{"formula": "HfTaC2", "sg": "P4/mmm", "xc": "SevenNet-l3i5 (machine-learned potential)", "incompressibility [GPa]": 288}
{"formula": "rutile hafnia", "sg": "P4_2/mnm", "xc": "DFT-LDA", "remark": "doubtful", "elastic stiffness constant C33 [GPa]": 516.0}
{"formula": "rhombohedral HfO6Sc2Sn", "sg": "R-3", "case": "at 3 GPa", "xc": "rSCAN", "direction-averaged hole mass m_h (harmonic mean) [m_0]": 1.609}
{"formula": "MgSeO4", "sg": "Cmcm", "case": "+1.5% biaxial strain in the (001) plane", "xc": "GGA-PBE", "theoretical minimum direct band gap [eV]": 3.007}
{"formula": "cubic iridium ditelluride (IrTe2)", "sg": "Pa-3", "xc": "DFT-LDA", "mean density of states in a window of roughly ±0.4 eV centred on E_F [states/eV per atom]": 0.671}
{"formula": "orthorhombic Fe4Ru", "sg": "Fmmm", "case": "+1.8% shear strain between [001] and [100]", "xc": "MACE-MPA-0 (machine-learned potential)", "E_strain [meV/atom]": 1.711, "shear stress [GPa]": 2.437}
{"formula": "TiNbO4", "sg": "I-4m2", "case": "+0.8% biaxial strain in the (001) plane", "xc": "CHGNet 0.3.0 (machine-learned potential)", "E_strain [meV/atom]": 0.957, "mean biaxial stress (tension positive) [GPa]": 1.432}
{"formula": "Cu3CTe", "sg": "Pmmm", "xc": "DFT-LDA", "atomic volume [Å^3/atom]": 14.5}
{"formula": "rutile GeO2", "sg": "P42/mnm", "case": "started as Pnnm", "lab value": "volume 9.26 Å³/atom (diffraction)", "xc": "SCAN", "atomic volume [Å^3/atom]": 9.3}
{"formula": "TaNbO5", "sg": "P21/m", "case": "+2.25% shear strain between [001] and [010]", "xc": "PET-OMAD-S (machine-learned potential)", "E_strain [meV/atom]": 0.402, "shear stress [GPa]": 0.395}
{"formula": "Nb4P2O", "sg": "P-6m2", "xc": "GGA-PBEsol", "unit-cell edge length a [angstrom]": 3.473, "c [angstrom]": 10.30, "volumetric mass density [g/cc]": 6.940, "mean nearest-neighbour distance [angstrom]": 2.256}
{"formula": "CdHgZnSe3", "sg": "Cm", "case": "on the lattice of CdHgZnS3", "xc": "r²SCAN", "mean nearest-neighbour distance [angstrom]": 2.414, "mean distance d_avg of the 4 nearest atoms from the Se site [angstrom]": 2.485}
{"formula": "rhombohedral Cu4LaPd", "sg": "R3m", "case": "at 9 GPa", "xc": "GGA-PBEsol", "theoretical bandgap energy [eV]": 0.00}
{"formula": "NbZrTi2Si4", "sg": "Pmmm", "xc": "DFT-LDA", "mean density of states in a window of roughly ±0.2 eV centred on E_F [states/eV per atom]": 0.548}
{"formula": "cubic perovskite lanthanum scandate", "sg": "Pm-3m", "xc": "MACE-MPA-0+D3(BJ) (machine-learned potential)", "formation energy per atom [eV atom⁻¹]": -3.59}
{"formula": "NbPdS6Ta", "case": "isolated sheet, +3% biaxial strain in its plane", "xc": "AM05", "mean density of states in a window of roughly ±0.2 eV centred on E_F [states/eV per atom]": 0.136}
{"formula": "rhombohedral AgMn2NiSb2", "sg": "R3m", "xc": "GGA-PBEsol", "volumetric mass density [g/cc]": 7.664, "mean nearest-neighbour distance [angstrom]": 2.547, "unit-cell edge length a [angstrom]": 4.276, "c [angstrom]": 21.34, "mean distance d_avg of the 8 nearest atoms from the Ag site [angstrom]": 2.713}
{"formula": "orthorhombic ordered PtSi0.5Ge0.5", "sg": "Pmc2_1", "xc": "TPSS", "mean density of states in a window of roughly ±0.2 eV centred on E_F [states/eV per atom]": 0.243}
{"formula": "tetragonal CaHgSTe", "sg": "P4/mmm", "case": "at 1.5 GPa", "xc": "GGA-PBE", "theoretical bandgap energy [eV]": 0.00}
{"formula": "TiMoN", "sg": "C2", "xc": "SevenNet-l3i5 (machine-learned potential)", "shear modulus (VRH average) [GPa]": 85.62, "Hill-averaged Young's modulus [GPa]": 227.4, "maximum phonon frequency at Γ (simulation cell) [cm-1]": 588.0, "relative energy vs. I-4m2 ordering [meV/atom]": 4.382, "Poisson's ratio (Hill)": 0.328, "polycrystalline P-wave velocity [km s⁻¹]": 6.819}
{"formula": "AgCu5Sn2", "sg": "Pm", "xc": "GGA-PBEsol", "atomic volume [Å^3/atom]": 14.6}
{"formula": "monoclinic ordered Mg0.5Zn0.5SiN2", "sg": "P2_1", "case": "+1.5% biaxial strain in the (001) plane, other dimensions held", "xc": "PBEsol+D3", "theoretical minimum direct band gap [eV]": 3.859}
{"formula": "zinc-blende ZnS", "sg": "F-43m", "lab value": "formation enthalpy -203 kJ/mol, or -1.05 eV/atom (β)", "xc": "GGA-PBE", "remark": "doubtful: it includes the strain energy of another functional's geometry", "formation energy per atom [eV atom⁻¹]": -0.79}
{"formula": "rhombohedral ordered Sn0.25Si0.75", "sg": "R3m", "case": "+1.5% uniaxial strain along [0001]", "xc": "CHGNet 0.3.0 (machine-learned potential)", "frequency of the lowest Γ-point optical mode (negative values denote imaginary frequencies) [cm-1]": 56.98}
{"formula": "cubic PbS2Sn", "sg": "Fd-3m", "xc": "GGA-PBEsol", "atomic volume [Å^3/atom]": 24.6}
{"formula": "trigonal ordered Ge0.375Si0.625", "sg": "P3m1", "case": "-0.5% biaxial strain in the (0001) plane", "xc": "GGA-PBEsol", "frequency of the lowest Γ-point optical mode (negative values denote imaginary frequencies) [cm-1]": 60.98}
{"formula": "In3GaP4", "sg": "P-43m", "case": "-2.4% uniaxial strain along [110]", "xc": "PET-OMat-S (machine-learned potential)", "atomic volume [Å^3/atom]": 24.7}
{"formula": "YInN2", "sg": "P-3m1", "xc": "revTPSS", "formation energy per atom [eV atom⁻¹]": -0.81}
{"formula": "tetragonal Cl4CsIn", "sg": "P4_2/nmc", "xc": "SevenNet-l3i5+D3(BJ) (machine-learned potential)", "atomic volume [Å^3/atom]": 37.8}
{"formula": "TiNbMoSi6", "sg": "P2", "case": "-1.2% biaxial strain in the (001) plane", "xc": "WC", "mean density of states in a window of roughly ±0.2 eV centred on E_F [states/eV per atom]": 0.341, "E_strain [meV/atom]": 6.027, "mean biaxial stress (tension positive) [GPa]": -5.752}
{"formula": "W3MnCo4P4", "sg": "Pm", "xc": "MACE-MPA-0 (machine-learned potential)", "shear modulus (VRH average) [GPa]": 107.5, "Hill-averaged Young's modulus [GPa]": 275.9, "Poisson's ratio (Hill)": 0.284, "polycrystalline P-wave velocity [km s⁻¹]": 5.595, "transverse acoustic velocity v_T in polycrystalline form [km s⁻¹]": 3.074, "Debye temperature (elastic) [K]": 448.7}
{"formula": "antiperovskite Ca3PbO", "sg": "Pm-3m", "lab value": "volume 22.77 Å³/atom (diffraction)", "xc": "GGA-PBEsol", "atomic volume [Å^3/atom]": 22.2}